Computed values

We ran DFT (PBEsol) on a neutral He interstitial in CuLuO2 (P63/mmc) (simulation box of 32 atoms) and found that its theoretical widest gap near the Fermi level is 2.087 eV and its theoretical gap between filled and empty levels is 2.087 eV.
In experiments on undoped LaAlO3 (perovskite, R-3c), the band gap is 5.6 eV. When In substituting for Al in rhombohedral LaAlO3 (R-3c) (1 in 8) is calculated with r²SCAN+D3(BJ), the theoretical widest gap near the Fermi level is 4.679 eV and the theoretical gap between filled and empty levels is 4.679 eV.
When Be substituting for B in Eu3B2O6 (R-3c) (1 in 8) is calculated with HSE06 hybrid DFT, the theoretical widest gap near the Fermi level is 2.299 eV, the theoretical gap between filled and empty levels is 0.134 eV, the net spin moment of the cell is 83 μB and the largest spin moment on one atom is 6.819 μB.
We ran r2SCAN meta-GGA on C on the N site (site 3 of 7) in Al3GaIn3N7 (R3m) (1 out of 21) (remark: doubtful: the moment doesn't fit the electron count, so bands are partly filled on this k-mesh) and found that its theoretical widest gap near the Fermi level is 1.091 eV and its theoretical gap between filled and empty levels is 0.000 eV.
When Hg on the In site in GaInSe2 (Pmma) (1 out of 8) is calculated with r²SCAN+D3(BJ) (remark: doubtful: the moment doesn't fit the electron count, so bands are partly filled on this k-mesh), the theoretical widest gap near the Fermi level is 0.677 eV and the theoretical gap between filled and empty levels is 0.000 eV.
We ran r²SCAN-L on arsenopyrite-type iridium pernitride and found that its theoretical widest gap near the Fermi level is 0.396 eV and its theoretical gap between filled and empty levels is 0.396 eV.
We ran HISS on Sn on the As site in NiNaAsO4 (R-3) (1 out of 6) and found that its theoretical widest gap near the Fermi level is 2.575 eV, its theoretical gap between filled and empty levels is 2.575 eV, its net spin moment of the cell is 11 μB and its largest spin moment on one atom is 1.770 μB.
When Te on the Si site in ilmenite-type zinc metasilicate (1 out of 8) is calculated with r2SCAN meta-GGA, the theoretical widest gap near the Fermi level is 2.696 eV and the theoretical gap between filled and empty levels is 2.696 eV.
We ran DFT (PBEsol) on S on the Cl site in CrNa3Cl6 (P-31c) (1 out of 24) and found that its theoretical widest gap near the Fermi level is 1.075 eV and its theoretical gap between filled and empty levels is 0.116 eV.
We ran DFT (PBEsol) on Sr on the Ba site (6-fold site) in HfBa4O6 (R-3c) (1 out of 16) and found that its theoretical widest gap near the Fermi level is 3.209 eV and its theoretical gap between filled and empty levels is 3.209 eV.
We ran HSE06 hybrid DFT on neutral interstitial Cd in Cd2Cs2SPo2 (C2/m) (simulation box of 28 atoms) and found that its theoretical widest gap near the Fermi level is 0.884 eV and its theoretical gap between filled and empty levels is 0.884 eV.
When Cu2ZnSnSe4 (kesterite) is measured, the band gap is 1.0 eV (direct). We ran LC-ωPBE on Cu2ZnSnSe4 (CZTSe) (I-42m) (remark: doubtful) and found that its theoretical widest gap near the Fermi level is 5.453 eV.
In the lab, undoped RbCu2VS4 (Ama2) shows a band gap of 1.45 eV (optical measurement). We ran DSH on Cs substituting for Rb in RbCu2VS4 (Ama2) (1 in 4) and found that its theoretical widest gap near the Fermi level is 3.323 eV and its theoretical gap between filled and empty levels is 3.323 eV.
When ScSH (P-6m2) is calculated with DFT-LDA, the theoretical widest gap near the Fermi level is 0.739 eV and the theoretical gap between filled and empty levels is 0.739 eV.
We ran HSE06 hybrid DFT on Se on the S site (site 1 of 3) in Cu2AgPS4 (Pmn21) (1 out of 16) and found that its theoretical widest gap near the Fermi level is 2.309 eV and its theoretical gap between filled and empty levels is 2.309 eV.
When V3Ta3O13 (Cm) is calculated with sX-LDA, the theoretical widest gap near the Fermi level is 2.538 eV, the theoretical gap between filled and empty levels is 2.538 eV and the largest spin moment on one atom is 1.924 μB.